With r2SCAN, we obtain for the Ge(Al) defect in orthorhombic AlCu4Ti3 (space group Pmm2) (1 in 4) a density of states within about 0.4 eV of the Fermi level of 0.590 states/eV per atom.
Calculations on the (11-20) surface of BaIrPtO6 (space group P312) (10.6 Å film) with PBEsol yield an electron affinity of 5.46 eV.
Calculations on Cl substituting for O (4-fold site) in TiTa3O6 (space group R-3) (1 in 24) with PBEsol (remark: doubtful: two programs disagree under PBEsol) yield a net spin moment of the cell of 0.955 μB.
With HSE06, we obtain for the N(O) defect (next to 2 Sn and 2 Zn) in monoclinic SnHfZn4O8 (space group P2/m) (1 in 16) a calculated gap between filled and empty levels of 2.058 eV, a net spin moment of the cell of 1 μB and a largest spin moment on one atom of 0.667 μB.
With MS-PBEl, we obtain for the Si(C) defect (next to 5 Hf and 1 Mo) in triclinic MoHf3C4 (space group P-1) (1 in 16) a density of states within about 0.4 eV of the Fermi level of 0.332 states/eV per atom.
With vdW-DF-cx, we obtain for the Na(Cr) defect in cubic Laves phase Cr2Nb (1 in 16) (remark: doubtful: it includes the strain energy of another functional's geometry) a substitution energy of 4.60 eV.
Calculations on trigonal RbGeO6I (space group P312) with HSE06 yield a lattice constant a of 5.027 Å and a lattice constant c of 6.463 Å.
With HSE06, we obtain for the orthorhombic SnAg2S2Se (100) surface (space group Cmc21) (6.1 Å film) a calculated band gap of 2.66 eV.
Calculations on the orthorhombic Ti2WHfO8 (010) surface (space group Cmmm) (10.0 Å film) with r2SCAN+D3(BJ)-ATM yield a density of states within about 0.2 eV of the Fermi level of 0.623 states/eV per atom.
Calculations on monoclinic Ta3Si5C8 (space group Pm) with BEEF-vdW yield a density of states within about 0.4 eV of the Fermi level of 0.334 states/eV per atom.
With PBEsol, we obtain for the (100) surface of Cd5S3SeTe (space group Imm2) (4.3 Å film) an ionization potential of 5.27 eV.
With r2SCAN, we obtain for the V(Pt)[0] defect (site 6 of 7) in orthorhombic Ni3Pt13 (space group Amm2) (32-atom cell, Ni-rich) (remark: doubtful) a formation energy of 1.05 eV.
With HSE12, we obtain for TiMo2CrN4 (space group Cm) a largest spin moment on one atom of 2.529 μB.
With BLYP, we obtain for TiTa4Mo (space group P-1) a density of states within about 0.4 eV of the Fermi level of 1.185 states/eV per atom.
Calculations on the monoclinic InAu8 (100) surface (space group C2/m) (4.3 Å film) with HSE12s yield a calculated band gap of 0.00 eV.
Calculations on a neutral Pt vacancy (next to 4 Pt and 8 Zn) in Pt3AuZn2 (space group P4/mmm) (24-atom cell) with r2SCAN+rVV10 yield a density of states within about 0.4 eV of the Fermi level of 0.311 states/eV per atom.
With r2SCAN, we obtain for the hexagonal In3FeSc3Ge2 (10-10) surface (space group P-62m) (12.2 Å film) a calculated band gap of 0.00 eV.
Calculations on the Ti(In) defect (site 1 of 4) in triclinic Ga2In4PAs5 (space group P1) (1 in 12) with r2SCAN yield a net spin moment of the cell of 1 μB and a largest spin moment on one atom of 0.840 μB.
With HLE16, we obtain for the rhombohedral BiKSe2 (11-20) surface (space group R3m) (4.2 Å film) a calculated smallest direct gap of 2.626 eV. Measurements on bulk BiKSe2 (alloy, Fm-3m) find a band gap of 0.84 eV (diffuse reflectance).
With HISS, we obtain for the tetragonal ZnAcPO (100) surface (space group P4/nmm) (10.2 Å film) (remark: doubtful: it includes the strain energy of another functional's geometry) a surface energy of 0.97 J/m².
Calculations on the (110) surface of Cr2Co (space group I4/mmm) (8.5 Å film) with PBEsol yield a density of states within about 0.2 eV of the Fermi level of 1.175 states/eV per atom.
Calculations on the V(Sc)[0] defect in a sheet of ScSeCl (36-atom cell) with r2SCAN+D3(BJ)-ATM (remark: doubtful) yield an ionization potential of 6.91 eV.
With r2SCAN, we obtain for the P(O) defect (site 2 of 3) in monoclinic Ca3TeO6 (space group P21/c) (1 in 24) a net spin moment of the cell of 1 μB and a largest spin moment on one atom of 0.454 μB.
With HSE12+SOC, we obtain for a (110) film of Sr4ZnIn (about 8 Å thick, with Ga for the outermost In) a density of states within about 0.2 eV of the Fermi level of 0.691 states/eV per atom.